Computed values

With DFT-PBEsol, we obtain for cubic double perovskite Ba2YbTaO6 a volume of 15 Å³/atom. Experimentally, it has a volume of 14.77 Å³/atom (diffraction).
Calculations on gamma-CuI [F-43m] with r2SCANh yield a theoretical E_gap of 2.5 eV. In experiments on it, the band gap is 2.95 eV.
With r2SCAN, at 300 K with vibrations, we obtain for hcp Gd [P6_3/mmc] a volume of 34 Å³/atom. Measurements on Gd (P63/mmc) find a volume of 33.10 Å³/atom (diffraction).
Calculations on Nd2Zr2O7 [Fd-3m] with PBE0 yield a cell length a of 10.686 Å. In the lab, it shows a = 10.661 Å (pyrochlore).
Calculations on LuCoC2 [Amm2] with AM05 yield a longitudinal sound speed of 5.90 km/s, a S-wave velocity V_S of 3.37 km/s and a Debye temperature of 495 K. As measured, it has a Debye temperature of 444 K (orthorhombic CeNiC2-type, calorimetric, low temperature specific heat).
With optB88-vdW, we obtain for Be [P6_3/mmc] an elastic constant C33 of 375 GPa, an elastic constant C44 of 167 GPa and an elastic constant C66 of 139 GPa. As measured, Be (P63/mmc) has a C33 of 336.4 GPa (single crystal, 298 K, adiabatic), a C44 of 163 GPa (single crystal) and a C66 of 132.8 GPa (hcp, 300 K).
Calculations on Sb5O7I [P2_1/c] (on the r2SCAN+rVV10 structure) with G0W0 from r2SCAN yield a theoretical direct band gap of 4.29 eV. Experimentally, it has an optical gap of 3.3 eV (2MC, single crystal, 298 K, optical absorption edge).
With r2SCAN+D4, we obtain for galena (PbS) [Fm-3m] a K_0 of 59 GPa. Experiment gives it a bulk modulus of 62.2 GPa (300 K).